Calculated properties

Ti4MoGe3 (space group I4/mcm, No. 140); r²SCAN; bulk elastic modulus: 159 GPa
ZnWSiN4 (space group Pm); r²SCAN; enthalpy of formation: -0.6 eV/atom
FeNi3Ge4 (space group R3, No. 146); r²SCAN; maximum local moment m_max: 1.88 μB; magnetic polarization J: 0.00 T; magnitude of the spin polarization at the Fermi level: 0.00 %; energy by which FM order is favored over the best competing order: -7 meV per magnetic atom
SrScO (space group Cmcm, No. 63); GGA-PBEsol; ρ: 3.29 g/cm^3; DOS at the Fermi level: 0.56 per eV per atom
HfCuAg2 (space group Pmmn, No. 59); r²SCAN; enthalpy of formation: -0.1 eV/atom
Ga2TiO4Se (space group C2, No. 5); r2SCAN+U+rVV10; ρ: 5.15 g/cm^3; energy above the convex hull of competing phases: 47 meV/atom
Pt12(BF4)(PO4)(SO4)10 (101) surface (space group P2, No. 3); r²SCAN (remark: may be polar); surface energy σ: 0.9 J m-2
La2GeTe4 (space group P21/m, No. 11); r2SCAN+rVV10; enthalpy of formation: -1.3 eV/atom
Ti5SiSb2H2 (space group I4/mcm, No. 140); r²SCAN; atomic volume: 14 A^3/atom
Er2MoO5 (space group C2/m, No. 12); r²SCAN (remark: 4f moments left out); magnetization M: 0.0 μ_B/atom
NaAuF2 (space group R-3m, No. 166); r²SCAN; bulk elastic modulus: 47 GPa
La2CuAlO6 (space group R-3, No. 148); r2SCAN+U; G: 84 GPa; modulus of elasticity in tension: 217 GPa
CrRuSbO7 (space group P-1, No. 2); r2SCAN+U+rVV10; ρ: 6.10 g/cm^3; energy above the convex hull of competing phases: 96 meV/atom; DOS at the Fermi level: 0.36 per eV per atom
Sr4O2(SO4)S (space group P1, No. 1); r²SCAN; theoretical E_gap: 3.0 eV
Co7TaO12 (space group P1, No. 1); r2SCAN+U; magnetization M: 0.1 μ_B/atom
Co2GaAs (space group P21); r²SCAN; G: 79 GPa; modulus of elasticity in tension: 196 GPa
HfMnSn2 (space group Pbam); r²SCAN; ρ: 9.72 g/cm^3; energy above the convex hull of competing phases: 16 meV/atom; cohesion energy: 4.23 eV/atom; DOS at the Fermi level: 0.45 per eV per atom
Ba3Ni3As4 (space group P-62m, No. 189); r²SCAN; magnetization M: 0.0 μ_B/atom
Ba5Fe8Ru2As10 (space group I4/m, No. 87); r²SCAN; magnetization M: 0.0 μ_B/atom
Nb3In (space group Pm-3n), (210) surface; r²SCAN; work function: 4.1 eV
K2Se2O7 (021) surface (space group C2, No. 5); r²SCAN; surface energy σ: 0.2 J m-2
Ti2Se5 (space group R-3m); r2SCAN+rVV10 (remark: the magnetic order is undecided); maximum local moment m_max: 0.07 μB; magnetic polarization J: 0.01 T; magnitude of the spin polarization at the Fermi level: 1 %; energy by which FM order is favored over the best competing order: 0.0 meV per magnetic atom
ZrMo2O7 (space group Cmmm, No. 65); r2SCAN+rVV10 (remark: the magnetic order is undecided); magnetization M: 0.0 μ_B/atom
LiIrP2 (space group P63/mmc); HSEsol; theoretical direct band gap: 0.53 eV; theoretical band gap including spin-orbit coupling: 0.10 eV; ρ: 8.08 g/cm^3; energy above the convex hull of competing phases: 196 meV/atom
Y2FeRuC2 (space group P42/mcm, No. 132); GGA-PBEsol; magnetization M: 0.0 μ_B/atom
LiMnAl2 (space group Fm-3m, No. 225); r²SCAN; bulk elastic modulus: 79 GPa
LaGa3N4 (space group P3121), no spin; r²SCAN; enthalpy of formation: -0.8 eV/atom
MgNi3Pd4 (space group P4/mmm, No. 123); r²SCAN (remark: the magnetic order is undecided); magnetization M: 0.3 μ_B/atom
AlB2-type ThNi2; r²SCAN; atomic volume: 18 A^3/atom [lab value: volume 17.34 Å³/atom (diffraction)]
PrY3H6 (space group R-3m, No. 166); r2SCANh; enthalpy of formation: -0.7 eV/atom
Fe2Co2Rh (space group R-3m, No. 166); r²SCAN; enthalpy of formation: -0.1 eV/atom
Ca2FeMoO6 (space group P-1, No. 2); r2SCAN+U; maximum local moment m_max: 3.92 μB; magnetic polarization J: 0.40 T; energy by which FM order is favored over the best competing order: -68 meV per magnetic atom [lab value: Ca2FeMoO6 (B-site ordered monoclinic double perovskite, P21/c): saturation moment per atom 0.36 μB (ceramic, 5 K, SQUID magnetometry); Ca2FeMoO6 (P21/c): ordered moment 4 μB (for Fe, neutron diffraction)]